Computed values

HSE06 gives GaLiI<sub>4</sub> (space group I-4) a theoretical maximum gap around the Fermi energy of 3.832 eV and a theoretical ε(lowest unoccupied) − ε(highest occupied) of 3.832 eV. r2SCAN+rVV10 predicts that M-TaYO<sub>4</sub> has a theoretical maximum gap around the Fermi energy of 4.647 eV and a theoretical ε(lowest unoccupied) − ε(highest occupied) of 4.647 eV. Measurements on it find a band gap of 5.0 eV (transmittance).